formula & symmetry & system & functional & remark & result & experimental value \\
\hline
4H-silver & - & -2% (0001) biaxial strain & DFT (PBEsol) & - & average DOS within approximately ±0.2 eV of the Fermi level 0.270 states/eV per atom; Fermi velocity averaged over the Fermi surface 13.71 10⁵ m/s; direction-averaged in-plane stress σip (positive for tension) -4.607 GPa & - \\
Pt₂CuZn₅ & I4/mmm & - & SG4 & - & average DOS within approximately ±0.2 eV of the Fermi level 0.314 states/eV per atom & - \\
C40 tantalum digermanide & - & 5 GPa & DFT (r2SCAN) & - & average DOS within approximately ±0.2 eV of the Fermi level 0.344 states/eV per atom & - \\
In₄Bi & P3̄m1 & [11̄00] axis strained uniaxially by -1.6% & hybrid DFT (HSE06) & - & average DOS within approximately ±0.2 eV of the Fermi level 0.381 states/eV per atom; energy relative to the unstrained structure 0.859 meV atom⁻¹; uniaxial stress (+ tensile, − compressive) -0.460 GPa & - \\
hexagonal Sb₂Te & - & +3% (0001) biaxial strain & r²SCAN+rVV10 & - & average DOS within approximately ±0.2 eV of the Fermi level 0.061 states/eV per atom; energy relative to the unstrained structure 13.24 meV atom⁻¹; direction-averaged in-plane stress σip (positive for tension) 2.226 GPa & - \\
Rb₂MoI₄Br₂ & I4/mmm & - & AM05 & - & average DOS within approximately ±0.2 eV of the Fermi level 0.627 states/eV per atom; degree of spin polarisation around EF 99.97 %; largest local spin magnetic moment μ_spin 1.702 μB & - \\
Pd₃Zn₂Al & Cmmm & - & DFT (r2SCAN) & - & average DOS within approximately ±0.2 eV of the Fermi level 0.357 states/eV per atom & - \\
CoNiAgIr & Pmm2 & - & DFT (PBEsol) & - & average DOS within approximately ±0.2 eV of the Fermi level 1.389 states/eV per atom; Fermi velocity averaged over the Fermi surface 2.079 10⁵ m/s; degree of spin polarisation around EF -37.85 %; largest local spin magnetic moment μ_spin 1.652 μB & - \\
Ca₃Pt₂Au & P4/mmm & - & DFT-LDA & - & average DOS within approximately ±0.2 eV of the Fermi level 0.361 states/eV per atom & - \\
TaV2SiC4 & P3m1 & +1% biaxial strain in the (10-10) plane & hybrid DFT (HSE06) & - & average DOS within approximately ±0.2 eV of the Fermi level 0.423 states/eV per atom; energy relative to the unstrained structure 2.861 meV atom⁻¹; direction-averaged in-plane stress σip (positive for tension) 3.912 GPa & - \\
Ru₃Rh₂Al₅ & P2/m & with the lattice vectors of Ru₃Ni₂Al₅ & r²SCAN+rVV10 & - & average DOS within approximately ±0.2 eV of the Fermi level 0.508 states/eV per atom & - \\
Ba₂SrRuS₆ & R3̄ & - & DFT (PBEsol) & not the ground state & average DOS within approximately ±0.2 eV of the Fermi level 0.978 states/eV per atom; degree of spin polarisation around EF 11.49 %; largest local spin magnetic moment μ_spin 1.144 μB & - \\
Ga2Al2N3As & Pmm2 & - & DFT (r2SCAN) & - & average DOS within approximately ±0.2 eV of the Fermi level 0.080 states/eV per atom & - \\
Sc₅Co₄Ni & P4/mmm & [100] axis strained uniaxially by +2.4% & vdW-DF-cx & - & average DOS within approximately ±0.2 eV of the Fermi level 0.540 states/eV per atom; degree of spin polarisation around EF 28.79 %; largest local spin magnetic moment μ_spin 0.431 μB & - \\
vanadium digermanide & I4/mmm & [001]–[110] shear strain: +1.8% & hybrid DFT (HSE06) & - & average DOS within approximately ±0.2 eV of the Fermi level 0.327 states/eV per atom; Fermi velocity averaged over the Fermi surface 6.344 10⁵ m/s; energy relative to the unstrained structure 2.277 meV atom⁻¹; shear stress 2.884 GPa & - \\
CoBi2O6 & P-31m & +2.4% uniaxial strain along [0001] & DFT (PBEsol) & doubtful: two programs disagree under PBEsol & average DOS within approximately ±0.2 eV of the Fermi level 0.468 states/eV per atom; degree of spin polarisation around EF -64.18 %; largest local spin magnetic moment μ_spin 2.419 μB; uniaxial stress (+ tensile, − compressive) 1.564 GPa & - \\
TiMo₃ & P4/mmm & - & DFT (r2SCAN) & - & average DOS within approximately ±0.2 eV of the Fermi level 0.776 states/eV per atom; Fermi velocity averaged over the Fermi surface 5.603 10⁵ m/s; ħω_p (directional average) 7.485 eV; basal-plane Drude plasma energy ħω_p 7.437 eV; c-axis Drude plasma frequency 7.579 eV; direction-averaged ρλ 6.437 10⁻¹⁶ Ω m² & - \\
Sc₂BiSe & R3̄m & with the lattice vectors of In₂BiSe & DFT (r2SCAN) & - & average DOS within approximately ±0.2 eV of the Fermi level 0.656 states/eV per atom; Fermi velocity averaged over the Fermi surface 3.563 10⁵ m/s & - \\
ordered PtIn₀.₂Al₀.₈ & P4/mmm & with the lattice vectors of Rh₅InAl₄ & DFT (PBEsol) & - & average DOS within approximately ±0.2 eV of the Fermi level 0.305 states/eV per atom & - \\
ordered Ge₂.₅Si₁.₅C & R3m & - & BEEF-vdW & - & average DOS within approximately ±0.2 eV of the Fermi level 0.089 states/eV per atom & - \\
V₄WRu & P4/mmm & - & HSE12s & - & average DOS within approximately ±0.2 eV of the Fermi level 0.537 states/eV per atom & - \\
Na₂AgAuTe₂ & P6̄m2 & - & DFT-LDA & - & average DOS within approximately ±0.2 eV of the Fermi level 0.027 states/eV per atom & - \\
CaNi₂As₂ & I4/mmm & with the lattice vectors of CaRu₂As₂ & DFT (r2SCAN) & - & average DOS within approximately ±0.2 eV of the Fermi level 0.555 states/eV per atom; ħω_p (directional average) 4.419 eV; basal-plane Drude plasma energy ħω_p 4.347 eV; c-axis Drude plasma frequency 4.559 eV; direction-averaged ρλ 13.13 10⁻¹⁶ Ω m²; ρλ perpendicular to the c-axis 13.23 10⁻¹⁶ Ω m² & unstrained CaNi2As2 (I4/mmm): plasma energy 4.34 eV (single crystal, in the basal plane, 300 K, ab-plane reflectance) \\
NiAl₄Ga & P4/mmm & with the lattice vectors of NiAl₄Si & DFT (PBEsol) & - & average DOS within approximately ±0.2 eV of the Fermi level 0.249 states/eV per atom & - \\
VNiSi & Imma & on the lattice of NbNiSi & DFT (PBEsol) & - & average DOS within approximately ±0.2 eV of the Fermi level 0.925 states/eV per atom; ħω_p (directional average) 2.901 eV; direction-averaged ρλ 13.90 10⁻¹⁶ Ω m² & - \\
fluorite-type iron disilicide & - & - & HSEsol & - & average DOS within approximately ±0.2 eV of the Fermi level 0.680 states/eV per atom; Fermi velocity averaged over the Fermi surface 5.381 10⁵ m/s & - \\
ZrNi₂P₂ & I4/mmm & - & DFT (r2SCAN) & - & average DOS within approximately ±0.2 eV of the Fermi level 0.337 states/eV per atom & - \\
WVSiGe₃ & Cm & - & hybrid DFT (HSE06) & - & average DOS within approximately ±0.2 eV of the Fermi level 0.288 states/eV per atom & - \\
Pt₂ZnGa₂ & P3̄m1 & - & DFT (PBEsol) & - & average DOS within approximately ±0.2 eV of the Fermi level 0.289 states/eV per atom; shear modulus (VRH average) 49.23 GPa; Young's modulus (Voigt–Reuss–Hill average) 133.7 GPa; c11 215.2 GPa; c12 117.0 GPa; c13 123.5 GPa & - \\
Ta5Ru3 & Cmmm & - & hybrid DFT (HSE06) & - & average DOS within approximately ±0.2 eV of the Fermi level 0.307 states/eV per atom; shear modulus (VRH average) 120.2 GPa; Young's modulus (Voigt–Reuss–Hill average) 312.9 GPa; ν (Hill average) 0.302; longitudinal sound velocity vl (polycrystalline) 5.207 km s⁻¹; polycrystalline shear wave velocity 2.774 km s⁻¹ & - \\
Hf2Al & I4/mmm & - & revTPSS & - & average DOS within approximately ±0.2 eV of the Fermi level 0.434 states/eV per atom; Fermi velocity averaged over the Fermi surface 5.366 10⁵ m/s & - \\
ZrV₃ & Fm3̄m & - & DFT (PBEsol) & - & average DOS within approximately ±0.2 eV of the Fermi level 1.759 states/eV per atom; Fermi velocity averaged over the Fermi surface 3.395 10⁵ m/s; shear modulus (VRH average) 24.93 GPa; Young's modulus (Voigt–Reuss–Hill average) 70.99 GPa; c11 217.8 GPa; c12 123.9 GPa & - \\